Task: estimate the LDA result for B3P2As in I-4m2 (+0.5% uniaxial strain along [100]).
Answer: hole mass (harmonic mean over directions) 0.268 m_e, energy relative to the unstrained cell 0.324 meV/atom and uniaxial stress, positive in tension 1.811 GPa

Q: What does r2SCAN+D4 give for rock-salt LuS in Fm-3m?
A: The density of states within about 0.2 eV of the Fermi level is 0.395 states/eV per atom and the mean Fermi velocity is 9.780 10⁵ m/s.

Task: estimate the LDA result for Hf2SSe3 in P3m1 (-0.5% biaxial strain in the (0001) plane).
Answer: energy relative to the unstrained cell 0.649 meV/atom and mean in-plane stress, positive in tension -0.649 GPa

Task: estimate the PBE result for Cu2Co3 in P-3m1 (on the lattice of Cu2Al3).
Answer: magnetic moment 1.09 μB per atom

Task: estimate the PBE result for B2 ScCu.
Answer: density 5.191 g/cm³, mean distance to the nearest neighbour 2.825 Å, lattice constant a 3.262 Å and mean distance from the Cu site to its 8 nearest neighbours 2.825 Å
In the lab, ScCu (Pm-3m) shows a = 3.257 Å (experimental lattice constant quoted from earlier work).

Q: What does rev-vdW-DF2 give for WMo3Se3Te5 in P3m1 (+1.12% shear strain between [1-100] and [0001])?
A: The electron effective mass is 0.46 electron masses.

Task: estimate the PBE result for GaAl3O6 in R3 (-2% uniaxial strain along [0001]).
Answer: lattice constant a 4.892 Å, lattice constant c 12.98 Å, density 4.569 g/cm³, mean distance to the nearest neighbour 1.882 Å, shortest distance from Al to its first shell of neighbours 1.875 Å and longest distance from Al to its first shell of neighbours 1.992 Å

Task: estimate the PBE result for TiBiFe2O6 in R3 (remark: not the ground state).
Answer: lattice constant a 5.356 Å, lattice constant c 14.48 Å, density 6.433 g/cm³, mean distance to the nearest neighbour 1.992 Å, shortest distance from Fe to its first shell of neighbours 1.963 Å and longest distance from Fe to its first shell of neighbours 2.253 Å